Calculated properties

| crystal | symmetry | case | theory | V/N [A^3/atom] | measured |
|---|---|---|---|---|---|
| Al2Mo | #71 | - | DFT (r2SCAN) | 15 | - |
| CoNiMgCuSe4 | #11 | - | r2SCAN+rVV10 | 19 | - |
| TiCa3OS4 | #2 | - | DFT (r2SCAN) | 20 | - |
| orthorhombic TcSrO3 | - | - | hybrid DFT (HSE06) | 12 | - |
| Mn2YSi2C | #123 | - | DFT (r2SCAN) | 14 | - |
| ordered Sc0.2In0.8N | #156 | - | DFT (r2SCAN) | 15 | - |
| phosphorus pentabromide | #59 | - | r2SCAN+rVV10 | 33 | PBr5 (Pbcm): volume 32.83 Å³/atom (diffraction) |
| Cr7Ge | #129 | non-spin-polarized | DFT (r2SCAN) | 12 | - |
| TiLu2O5 | #62 | - | r2SCAN+U | 13 | - |
| Cr4Sr3O12 | #229 | - | DFT (PBEsol) | 11 | - |
| PbTcNa2 | #123 | - | DFT (r2SCAN) | 25 | - |
| Sb4Se3 | #166 | - | optB86b-vdW | 28 | - |
| Mo2Cu2O5 | #2 | - | DFT (r2SCAN) | 12 | - |
| MnZn3O4 | #156 | - | r2SCAN+U | 12 | - |
| Al2C | #11 | - | DFT (r2SCAN) | 13 | - |
| GaBa2O3 | #4 | - | DFT (r2SCAN) | 20 | - |